Computed values

Crystal  Space group  Case  Functional  Result  observed
Co8GeS8  Fm-3m  -  r²SCAN  ΔHf -0.3 eV/atom  -
FeGe  F-43m  no spin  r²SCAN  atomic volume 18 Å3/atom  FeGe (P213): volume 12.89 Å³/atom (diffraction)
Ti2CoPd5  Cmcm  (111) surface  GGA-PBEsol  surface energy 2.2 J m-2  -
MgCd2TeSe2  I-4m2  light: lamp, lifetime: 1, gap: HSE06, bands: semilocal  HSE06, with r²SCAN's spin-orbit correction  calculated cell absorber Eg 1.63 eV  -
Cu7O4(AsO4)2  #2  -  HSE  calculated energy band gap 2.1 eV  -
ZrNbMoS5  #15  -  r²SCAN+rVV10  ΔHf -1.3 eV/atom  -
(100) YFeC surface  #131  -  r²SCAN  surface energy 2.2 J m-2  -
anhydrous calcium sulfate  #82  -  r²SCAN  atomic volume 24 Å3/atom  CaSO4 (Cmcm): volume 12.73 Å³/atom (diffraction)
Na2HgSiO4  #7  -  GW (G0W0@HSE06)  calculated energy band gap 4.5 eV  -
LuNbO3  #71  -  r²SCAN  atomic volume 12 Å3/atom  -
MgFeIr2  Fm-3m  (210) surface  r²SCAN  surface energy 2.4 J m-2  -
V2OF2  #164  -  r²SCAN+rVV10  magnetic moment per atom 0.0 μB/atom  -